Computed values

We ran r2SCAN+SOC on PdCdAu2 (F222, no. 22) and found that its average volume per atom is 17.1 Å3/atom.

We ran PET-OMat-S (machine-learned potential) on Nb2V3Al (R-3m, no. 166) and found that its average volume per atom is 15.4 Å3/atom.

We ran HSE06 on Cs2SrPbCl6 (Fm-3m) and found that its average volume per atom is 37.1 Å3/atom.

When vacancy-ordered double perovskite Cs2TeI6 is calculated with r2SCAN+D3(BJ)-ATM, the average volume per atom is 45.3 Å3/atom.

When Hf2PtS5Se (P3m1, no. 156) is calculated with PET-MAD-S 1.6+D3(BJ) (machine-learned potential), the average volume per atom is 21.4 Å3/atom.

We ran HSE06 on MgCd2ZnSO3 (Pm, no. 6) (-0.8% uniaxial strain along [010]) and found that its average volume per atom is 15.8 Å3/atom.

When SnGeBi2Te5 (R3m) is calculated with rVV10, the average volume per atom is 34.7 Å3/atom.

We ran r²SCAN on WMo2Si6 (C222, no. 21) and found that its average volume per atom is 13.3 Å3/atom.

When WNi3Mg2 (P4/mmm, no. 123) is calculated with TPSS, the average volume per atom is 13.4 Å3/atom.

When BaMg3 (Pmmm, no. 47) is calculated with PET-OMat-S (machine-learned potential), the average volume per atom is 31.6 Å3/atom.

We ran SOGGA on TaTiNb4Si4 (P4/m, no. 83) (+0.5% biaxial strain in the (001) plane) and found that its average volume per atom is 15.4 Å3/atom.

When TiMoPtAl3 (Amm2) is calculated with r2SCAN+SOC, the average volume per atom is 15.0 Å3/atom.

When wurtz-stannite Ag2CdSiS4 (+0.8% biaxial strain in the (010) plane) is calculated with HSE06, the average volume per atom is 22.7 Å3/atom.

We ran PET-OMAD-S (machine-learned potential) on Sn3SiGe4 (Cm, no. 8) (at 0.5 GPa) and found that its average volume per atom is 26.4 Å3/atom.

When Ta6O (C2/m, no. 12) (at 15 GPa) is calculated with r²SCAN, the average volume per atom is 15.4 Å3/atom.

When TiPt5P (P4/mmm, no. 123) is calculated with MACE-MPA-0 (machine-learned potential), the average volume per atom is 15.4 Å3/atom.

When Pt8NiAg (P2/m) is calculated with PBEsol, the average volume per atom is 14.8 Å3/atom.

We ran HSE06 on Al3Ga2PAs4 (Imm2) and found that its average volume per atom is 22.4 Å3/atom.

When HfMoZrCN2 (Cmcm, no. 63) is calculated with PBEsol, the average volume per atom is 11.3 Å3/atom.

We ran r2SCAN+SOC on Zr2InN (R3m, no. 160) and found that its average volume per atom is 17.5 Å3/atom.

When Au2CuSbSe4 (I-42m) (at 1.5 GPa) is calculated with HSE06, the average volume per atom is 25.0 Å3/atom.

We ran BLYP on RbScGeCl6 (P312, no. 149) and found that its average volume per atom is 34.1 Å3/atom.

We ran PBEsol on PbZrO3 (Imma, no. 74) and found that its average volume per atom is 13.9 Å3/atom. In the lab, PbZrO3 (Pbam) shows a volume of 14.27 Å³/atom (100 K, diffraction).

When RbNaTa2O6 (Fm-3m, no. 225) is calculated with MACE-MPA-0+D3(BJ) (machine-learned potential), the average volume per atom is 12.9 Å3/atom.